DFT results

Experiment gives Sr2InSbO6 (P21/c) a band gap of 4.2 eV (powder, diffuse reflectance). When double perovskite Sr$_{2}$InSbO$_{6}$ is calculated with GW (G₀W₀@r²SCAN), the calculated band gap is 4.13 eV.